First-principles data

The (110) surface of Li3Sb in Fm-3m (9.3 Å film) was studied in TPSS, where its calculated band gap equals 1.07 eV. In the lab, bulk Li3Sb (β, Fm-3m) shows a band gap of 1.25 eV.
Within GGA-PBEsol, the (100) facet of calcium diazenide in I4/mmm (slab thickness = 7.1 Å) is found to have a calculated band gap of 0.00 eV.
Within HSE03, the (11-20) facet of ZnMgO2 in P3m1 (slab thickness = 9.8 Å) (remark: doubtful: differences from other cells or methods may come from unequal k-meshes, smearings or other settings) is found to have a calculated band gap of 3.50 eV. When Mg0.5Zn0.5O (alloy) is measured, the band gap is 4.5 eV (film, metastable solid solution).
Within HSE06@PBE, β-AlGaO3 is found to have a calculated band gap of 5.16 eV. As measured, AlGaO3 (alloy, R-3c) has a band gap of 6.45 eV (film, XPS energy-loss onset).
Within r²SCAN, the (010) facet of Al6Pt2NiRu3 in Cmmm (slab thickness = 12.8 Å) is found to have a calculated band gap of 0.00 eV.
Within HSE06, a nanosheet of Sn2TiZrS8 is found to have a calculated band gap of 0.97 eV.
Within PBE+D3(BJ), a nanosheet of TiHfS2Se2 in Pm (thickness 1 layer) is found to have a calculated band gap of 0.00 eV.
A sheet of AlSe in C2/m (2 layers) was studied in PBE0@PBE, where its calculated band gap equals 2.85 eV.
Within r²SCAN, FeZr2HfSc3Te2 in Pm (remark: doubtful) is found to have a calculated band gap of 0.00 eV.
A (001)-oriented film of gallium(III) nitride (~8 Å thick, outermost Ga replaced by Al) was studied in HSE06@PBE, where its calculated band gap equals 3.44 eV.
Within revTPSS, CuPt-ordered InGaAs2 in R3m is found to have a calculated band gap of 0.00 eV. When Ga0.5In0.5As (alloy, F-43m) is measured, the band gap is 0.72 eV (polycrystal, 300 K, direct, n = 5e16 to 2.5e18 cm-3, photoconductivity).
The (010) facet of In3AsSb2 in Imm2 (slab thickness = 20.3 Å) was studied in GGA-PBE (remark: doubtful: the gap is so narrow that the bands may be crossed or inverted), where its calculated band gap equals 0.04 eV.
Within GW (G₀W₀@PBE), rosiaite (lead metaantimonate) is found to have a calculated band gap of 3.54 eV. When it is measured, the optical gap is 3.54 eV (taking the edge as indirect, at an unstated temperature, by diffuse reflectance, on a powder).
Within HSE06@PBE, MgCd2Cl6 in P-31m is found to have a calculated band gap of 5.11 eV.
Within HSE06@PBE, the (010) surface of Ge4SSeTe2 in Cm (10.0 Å film) is found to have a calculated band gap of 0.99 eV.
Within HSEsol, a (100)-oriented film of protactinium diantimonide (~9 Å thick, outermost Sb replaced by P) is found to have a calculated band gap of 0.35 eV.
Within GGA-PBEsol, the (010) surface of TaNb2C3 in Immm (4.4 Å film) is found to have a calculated band gap of 0.00 eV.
BiSb3SSe5 in Cm was studied in PBE+D3(BJ), where its calculated band gap equals 0.33 eV.
A nanosheet of AlB3N2P2 in Cm (thickness 1 layer) was studied in HSE06@PBE, where its calculated band gap equals 2.68 eV.
Within GGA-PBE, a (010)-oriented film of NiIrSi2 (thickness ≈ 12 Å, indices referred to the ordered cell, Pt substituted for the outermost Ir) is found to have a calculated band gap of 0.00 eV.
Within HSE06@PBE, the (101) facet of defect stannite zinc thiogallate (slab thickness = 4.7 Å) is found to have a calculated band gap of 3.34 eV.
Within PBE+D3(BJ), 4H-tin(IV) sulfide is found to have a calculated band gap of 1.05 eV. When it is measured, the band gap is 2.22 eV (4-layer polytype, optical absorption).
NbTaSc2O8 in P2 was studied in AM05, where its calculated band gap equals 3.61 eV.
W3ReS4Se4 in R3m was studied in rev-vdW-DF2, where its calculated band gap equals 0.00 eV.